DFT results

Calculations on Sn3Cu2AuNi6 (P-3m1, no. 164) (+2% biaxial strain in the (0001) plane, other dimensions held) with PBEsol yield a theoretical energy band gap of 0.00 eV. Experimentally, AlN (P63mc) has a band gap of 6.2 eV (wurtzite, 300 K, direct). Calculations on wurtzite AlN (P63mc) with HSEsol yield a theoretical energy band gap of 5.33 eV. Experimentally, HfSi (Pnma) has a formation enthalpy of -34 kcal/mol (298 K, listed as formation energy). With PBE, we obtain for HfSi (Fm-3m, no. 225) (remark: doubtful: it includes the strain energy of another functional's geometry) a formation energy of -0.58 eV/atom. In experiments on Al2O3 (α, R-3c), the formation enthalpy is -400.4 kcal/mol, or -3.473 eV/atom (298.16 K). With LAK, we obtain for Al2O3 (R-3, no. 148) (remark: doubtful: it includes the strain energy of another functional's geometry) a formation energy of -3.25 eV/atom. In experiments on SiC (P63mc), the C33 is 547 GPa (4H, single crystal, Brillouin scattering), the C44 is 163 GPa (4H, 300 K), the Poisson's ratio is 0.21 (4H, 298 K), the Knoop hardness is 23.9 GPa (4-layer polytype, ceramic, 300 g load, mixed 4H/6H, powder with 0.98 wt% O, 3.12 g/cm3) and the longitudinal speed of sound is 13.5 km/s (4H). In experiments on SiC (phase not stated), the transverse speed of sound is 7.43 km/s (ultrasonic). With PBE, we obtain for 4H-SiC (started as P63mc) an elastic stiffness constant C33 of 532.8 GPa, an elastic stiffness constant C44 of 157.8 GPa, a ν (Hill average) of 0.163, a H_V (empirical estimate) of 28.05 GPa, a polycrystalline longitudinal elastic wave velocity v_l of 12.05 km/s and a polycrystalline transverse sound velocity of 7.649 km/s. Calculations on Li6PBi (P-6m2, no. 187) (-0.75% biaxial strain in the (0001) plane) with PBEsol (remark: without LO-TO splitting) yield a highest phonon wavenumber at q = 0 (without LO–TO splitting) of 492 cm-1. With r2SCAN, we obtain for Ti4AlC2As (P-6m2) (+1% uniaxial strain along [1-100]) a V/N of 13.7 A^3/atom. Calculations on B4PAs2Sb (Pmm2) with PBE (remark: doubtful) yield a mean high-frequency relative permittivity of 10.35 and a directionally averaged long-wavelength refractive index of 3.217. With PBEsol, we obtain for TiHfSrBaO6 (Pmmm, no. 47) a longest Ba bond length in the first coordination shell of 2.873 Å. With LDA, we obtain for Ge2Sb2S5 (P-3m1, no. 164) a theoretical energy band gap of 0.32 eV. Measurements on unstrained HgCd4Te5 (alloy, F-43m) find a band gap of 1.05 eV (300 K, optical transmission). With LDA, we obtain for HgCd4Te5 (I-4, no. 82) (+2% biaxial strain in the (001) plane) (remark: doubtful: the gap is so narrow that the bands may be crossed or inverted) a theoretical minimum direct energy gap of 0.111 eV. When InP (F-43m) is measured, the density is 4.787 g/cm³ (300 K). When InP (P63mc) is measured, a = 4.142, c = 6.801 Å (nanostructure, X-ray diffraction). Calculations on wurtzite InP (P63mc, no. 186) with PBE yield a crystal density of 4.581 g/cm³, an average nearest-neighbor distance of 2.577 Å, a length of lattice vector a of 4.206 Å, a c-axis lattice parameter of 6.900 Å and an average distance from the P site to its 4 nearest neighbors of 2.579 Å.